Simulation summary

Ti3Ta2Ru5 [P2/m, #10]
functional: DFT-r2SCAN
volume: 15.0 Å³/atom

Al5InAs6 [P31m, #157]
functional: DFT-PBEsol
volume: 23.7 Å³/atom

MnPdNiAl [P4mm, #99]
functional: PET-OMat-S (machine-learned potential)
volume: 13.5 Å³/atom

Ru4Co2CuNiAl4 [C2/m]
functional: SevenNet-l3i5 (machine-learned potential)
volume: 12.7 Å³/atom

Zr2NC [R-3m]
functional: PW91
volume: 12.7 Å³/atom

FeSi-type RhSn
functional: DFT-PBEsol
volume: 16.9 Å³/atom
expt.: volume = 16.90 Å³/atom (diffraction)

Mg3SbAsP4 [P-43m, #215]
functional: DFT-PBEsol
volume: 23.8 Å³/atom

ordered Hf0.5Ti0.5O2 [I41/a, #88]
functional: MACE-MPA-0 (machine-learned potential)
volume: 10.9 Å³/atom